Q: What does r²SCAN give for the (001) surface plane of tetragonal Hf$_2$MoTl (P4/mmm)?
A: The ΔE_H* (r2SCAN) is -0.88 eV, the ΔE_N* (r2SCAN) is -2.98 eV and the difference in adsorption energies (H minus N) at the r²SCAN level is 2.09 eV.

Q: What does r²SCAN give for the (10-11) surface of TiNbC (P3m1)?
A: The γ$_{surf}$ is 2.22 J m⁻².

Q: What does r²SCAN give for cubic ZrW$_{24}$Mo$_7$ (Fm-3m)?
A: The bulk modulus is 300 GPa.

Task: estimate the r²SCAN result for the (110) surface plane of orthorhombic YMg$_{10}$Ag$_2$ (Fmmm).
Answer: γ$_{surf}$ 0.93 J m⁻²

Task: estimate the r²SCAN result for monoclinic Mn$_5$PdS$_8$ (C2/m) (remark: the magnetic order is undecided).
Answer: total magnetic moment per atom 0.00 μB/atom

Task: estimate the r²SCAN result for trigonal Mg$_2$In$_2$Te$_5$ (P-3m1).
Answer: minimum site-exchange energy of two unlike atoms 0.04 eV

Task: estimate the r²SCAN result for triclinic Na$_2$CaP$_2$O$_7$ (P-1).
Answer: total magnetic moment per atom 0.00 μB/atom

Q: What does r²SCAN give for the (0001) surface of Li5In4 (P-3m1)?
A: The non-dissociative H$_2$O adsorption energy with the r2SCAN functional is -0.68 eV.

Task: estimate the r²SCAN result for a dilute Re solute in monoclinic Hf$_2$Ti$_2$N$_3$ (C2/m).
Answer: enthalpy of solution of Re 2.26 eV, Re dissolution enthalpy under solute-saturated conditions 2.75 eV and relaxation volume of the Re solute -1.8 Å3

Q: What does r²SCAN give for the (001) surface plane of tetragonal BaFe$_2$As$_2$ (I4/mmm)?
A: The ΔE_H* (r2SCAN) is 0.34 eV, the ΔE_N* (r2SCAN) is 1.33 eV and the difference in adsorption energies (H minus N) at the r²SCAN level is -1.00 eV.

Q: What does DD-RSH-CAM give for Ca3BN3 (P4/mmm)?
A: The calculated lowest direct band-to-band transition energy minus band gap in DD-RSH-CAM is 0.01 eV.

Q: What does HSE06+D3 give for wurtsalt ZnZrN$_2$ (P3m1)?
A: The calculated minimum direct energy gap is 3.98 eV, the calculated fundamental gap including spin–orbit effects is 3.26 eV, the theoretical density is 6.44 g/cm^3 and the ΔE vs. competing phases is -40 meV per atom.

Q: What does HSE give for monoclinic Cs$_6$GaSb$_3$ (P2$_1$/m)?
A: The calculated minimum direct energy gap is 1.16 eV, the calculated fundamental gap including spin–orbit effects is 1.00 eV, the theoretical density is 4.46 g/cm^3 and the ΔE vs. competing phases is -39 meV per atom.

Q: What does r²SCAN give for cubic Zr$_3$TlC (Pm-3m)?
A: The weighted surface energy γ̄ (Wulff shape) is 1.80 J m⁻², the fraction of the Wulff shape covered by the predominant {hkl} family is 54 %, the flatness of the equilibrium crystal shape is 1, the elongation of the equilibrium crystal shape is 1, the sphericity of the Wulff shape is 0.94 and the formation energy of a 5 nm nanoparticle is -0.260 eV atom⁻¹.

Q: What does r²SCAN give for tetragonal Zr$_4$MnCu (I422)?
A: The atomic volume is 19.6 Å³ per atom.

Task: estimate the HSE06+D3 result for neutral v$_{\mathrm{S}}$ in rhombohedral Bi$_2$MgS$_4$ (R-3m) (S-rich).
Answer: E$_{form}$ 1.96 eV

Task: estimate the r²SCAN result for tetragonal Ti$_2$WO$_6$ (P4$_2$/mnm).
Answer: bulk modulus 248 GPa

Task: estimate the r²SCAN result for Cr2GeC MAX phase (P63/mmc).
Answer: total magnetic moment per atom 0.00 μB/atom

Q: What does r²SCAN give for the (110) surface plane of orthorhombic HfMoSi (Pnma)?
A: The γ$_{surf}$ is 2.63 J m⁻².

Task: estimate the r²SCAN result for orthorhombic MnFe$_6$Al$_5$ (Cmmm).
Answer: G-modulus 58 GPa and Young modulus 144 GPa

Q: What does r²SCAN give for the (10-14) surface plane of rhombohedral Sc$_2$N (R-3m)?
A: The γ$_{surf}$ is 1.31 J m⁻².

Q: What does derived from HSE06, and from the study of doping limits (r²SCAN+rVV10, against HSE06's band edges) give for BaEr2Te4 (Pnma)?
A: The energy difference between the n-type and p-type doping limits is 2.90 eV.

Experimentally, MgGeN2 (Pna21) has a band gap of 4.28 eV (film, optical transmittance).
Task: estimate the QSGW with the vertex result for orthorhombic MgGeN$_2$ (Pna2$_1$).
Answer: vertex-corrected QSGW band gap 5.18 eV and vertex-corrected QSGW direct band gap 5.18 eV

Q: What does r²SCAN give for orthorhombic HfMoN$_2$ (Pmmn)?
A: The enthalpy of formation is -1.18 eV atom⁻¹.